DFT results

Within DFT-PBEsol, half-Heusler ZrRuSb is found to have a density of states within about 0.2 eV of the Fermi level of 1.375 states/eV per atom, a mean Fermi velocity of 2.766 10⁵ m/s, a shear modulus (Hill average) of 49.69 GPa, a Young's modulus (Hill average) of 134.3 GPa, an elastic constant C11 of 230.5 GPa and an elastic constant C12 of 111.3 GPa.
LiNi2Si (Fm-3m) was studied in WC, where its density of states within about 0.2 eV of the Fermi level equals 0.577 states/eV per atom and its mean Fermi velocity equals 5.134 10⁵ m/s.
Within DFT-PBEsol, NaPb (P4/mmm) is found to have a density of states within about 0.2 eV of the Fermi level of 0.442 states/eV per atom, a mean Fermi velocity of 10.66 10⁵ m/s, a shear modulus (Hill average) of 15.06 GPa, a Young's modulus (Hill average) of 38.17 GPa, an elastic constant C11 of 57.40 GPa and an elastic constant C12 of 8.24 GPa.
Within DFT-PBEsol, rock salt yttrium arsenide (Fm-3m) (-1.5% isotropic strain within the (001) plane) is found to have a density of states within about 0.2 eV of the Fermi level of 0.117 states/eV per atom, a Drude plasma energy (mean over directions) of 2.653 eV, a Drude plasma energy (along c) of 2.612 eV, a resistivity times mean free path, ρλ (mean over directions) of 52.48 10⁻¹⁶ Ω m², a resistivity times mean free path, ρλ (in the basal plane) of 51.54 10⁻¹⁶ Ω m² and a resistivity times mean free path, ρλ (along c) of 54.47 10⁻¹⁶ Ω m².
CsCl-type MgY was studied in DFT (r2SCAN), where its density of states within about 0.2 eV of the Fermi level equals 1.147 states/eV per atom, its mean Fermi velocity equals 3.538 10⁵ m/s, its Drude plasma energy (mean over directions) equals 4.175 eV and its resistivity times mean free path, ρλ (mean over directions) equals 11.72 10⁻¹⁶ Ω m².
NiCuAl2 (R3m) was studied in DFT (LDA), where its density of states within about 0.2 eV of the Fermi level equals 0.431 states/eV per atom.
Within DFT-PBE, ScAuGe (P6_3mc) (remark: doubtful) is found to have a density of states within about 0.2 eV of the Fermi level of 0.187 states/eV per atom.
SrAl2Ge2 (P-3m1) (constrained to the SrAl2Si2 lattice) was studied in DFT-PBE, where its density of states within about 0.2 eV of the Fermi level equals 0.110 states/eV per atom.
iridium oxide (P4_2/mnm) (-0.75% isotropic strain within the (100) plane) was studied in DFT-PBEsol, where its density of states within about 0.2 eV of the Fermi level equals 0.468 states/eV per atom, its Drude plasma energy (mean over directions) equals 3.966 eV, its resistivity times mean free path, ρλ (mean over directions) equals 11.78 10⁻¹⁶ Ω m², its energy relative to the unstrained cell equals 1.286 meV/atom and its mean in-plane stress, positive in tension equals -2.602 GPa.
fluorite-type nickel disilicide was studied in DFT (r2SCAN), where its density of states within about 0.2 eV of the Fermi level equals 0.272 states/eV per atom, its mean Fermi velocity equals 6.643 10⁵ m/s, its Drude plasma energy (mean over directions) equals 5.321 eV and its resistivity times mean free path, ρλ (mean over directions) equals 13.93 10⁻¹⁶ Ω m². In the lab, it shows a plasma energy of 4.6 eV.
Within DFT (r2SCAN), InAuPdSn (P3m1) is found to have a density of states within about 0.2 eV of the Fermi level of 0.492 states/eV per atom and a mean Fermi velocity of 8.156 10⁵ m/s.
Within SCAN, AlB2-type ZrB2 (P6/mmm) is found to have a density of states within about 0.2 eV of the Fermi level of 0.100 states/eV per atom.
TaNbGe2 (P-6m2) was studied in DFT-PBE, where its density of states within about 0.2 eV of the Fermi level equals 0.896 states/eV per atom and its mean Fermi velocity equals 3.680 10⁵ m/s.
Within DFT-PBE, Ti2CGe MAX phase (under 12 GPa) is found to have a density of states within about 0.2 eV of the Fermi level of 0.359 states/eV per atom.
NiAs-type scandium monotelluride was studied in optB88-vdW, where its density of states within about 0.2 eV of the Fermi level equals 0.803 states/eV per atom and its mean Fermi velocity equals 3.294 10⁵ m/s.
L12 Zr3Al (under 4 GPa) was studied in DFT-PBEsol, where its density of states within about 0.2 eV of the Fermi level equals 0.691 states/eV per atom, its mean Fermi velocity equals 3.601 10⁵ m/s, its Drude plasma energy (mean over directions) equals 3.938 eV and its resistivity times mean free path, ρλ (mean over directions) equals 14.07 10⁻¹⁶ Ω m².
Within DFT-PBEsol, ZrW2 (Fd-3m) is found to have a density of states within about 0.2 eV of the Fermi level of 0.465 states/eV per atom, a Drude plasma energy (mean over directions) of 4.710 eV and a resistivity times mean free path, ρλ (mean over directions) of 14.27 10⁻¹⁶ Ω m².
Within DFT-PBE, fluorite-type lanthanum dihydride (Fm-3m) (+2% isotropic strain within the (001) plane) is found to have a density of states within about 0.2 eV of the Fermi level of 0.319 states/eV per atom, a mean Fermi velocity of 5.120 10⁵ m/s, an energy relative to the unstrained cell of 3.127 meV/atom and a mean in-plane stress, positive in tension of 1.604 GPa.
Within DFT-PBEsol, Ti2CS (P6_3/mmc) (+1% isotropic strain within the (0001) plane) is found to have a density of states within about 0.2 eV of the Fermi level of 0.253 states/eV per atom, an energy relative to the unstrained cell of 3.027 meV/atom and a mean in-plane stress, positive in tension of 3.820 GPa.
AlB2-type LuB2 (P6/mmm) was studied in DFT (LDA), where its density of states within about 0.2 eV of the Fermi level equals 0.288 states/eV per atom and its mean Fermi velocity equals 6.880 10⁵ m/s.
YGa2 (P6/mmm) was studied in DFT-PBEsol, where its density of states within about 0.2 eV of the Fermi level equals 0.411 states/eV per atom, its mean Fermi velocity equals 6.397 10⁵ m/s, its Drude plasma energy (mean over directions) equals 4.879 eV, its Drude plasma energy (in the basal plane) equals 5.159 eV, its Drude plasma energy (along c) equals 4.265 eV and its resistivity times mean free path, ρλ (mean over directions) equals 14.40 10⁻¹⁶ Ω m².
Within DFT (LDA), MgCNi3 (Pm-3m) (-3% biaxial strain in the (001) plane, other dimensions held) is found to have a density of states within about 0.2 eV of the Fermi level of 0.812 states/eV per atom, an energy relative to the unstrained cell of 32.65 meV/atom and a mean in-plane stress, positive in tension of -17.91 GPa.
Within DFT-PBEsol, WC-type molybdenum monocarbide is found to have a density of states within about 0.2 eV of the Fermi level of 0.212 states/eV per atom, a mean Fermi velocity of 5.658 10⁵ m/s, a shear modulus (Hill average) of 257.0 GPa, a Young's modulus (Hill average) of 627.0 GPa, an elastic constant C11 of 654.4 GPa and an elastic constant C12 of 227.7 GPa.
HfMoSi (P3m1) was studied in DFT (LDA), where its density of states within about 0.2 eV of the Fermi level equals 0.505 states/eV per atom and its mean Fermi velocity equals 4.614 10⁵ m/s.
Within DFT-PBEsol, B2 RuGa (under 1.5 GPa) is found to have a density of states within about 0.2 eV of the Fermi level of 0.879 states/eV per atom, a mean Fermi velocity of 4.859 10⁵ m/s, a Drude plasma energy (mean over directions) of 7.571 eV and a resistivity times mean free path, ρλ (mean over directions) of 5.685 10⁻¹⁶ Ω m².
Within optB88-vdW, CsBi2 (Fd-3m) (remark: doubtful) is found to have a density of states within about 0.2 eV of the Fermi level of 0.359 states/eV per atom.
CsHgBr3 (Pm-3m) (constrained to the CsCdBr3 lattice) was studied in SCAN (remark: doubtful), where its density of states within about 0.2 eV of the Fermi level equals 0.123 states/eV per atom.
bcc barium (under 6 GPa) was studied in DFT-PBEsol, where its density of states within about 0.2 eV of the Fermi level equals 1.122 states/eV per atom.
tungsten mononitride (P6_3/mmc) (constrained to the NbN lattice) was studied in DFT-PBE, where its density of states within about 0.2 eV of the Fermi level equals 0.719 states/eV per atom and its mean Fermi velocity equals 4.299 10⁵ m/s.
LaAlGe (I41md) was studied in LDA (VWN) (remark: doubtful), where its density of states within about 0.2 eV of the Fermi level equals 0.204 states/eV per atom.
Within DFT-PBEsol, L12 Ag3In (remark: doubtful) is found to have a density of states within about 0.2 eV of the Fermi level of 0.296 states/eV per atom.
Within DFT-PBEsol, δ′-LiAl3 (constrained to the ScAl3 lattice) is found to have a density of states within about 0.2 eV of the Fermi level of 0.332 states/eV per atom and a mean Fermi velocity of 11.55 10⁵ m/s.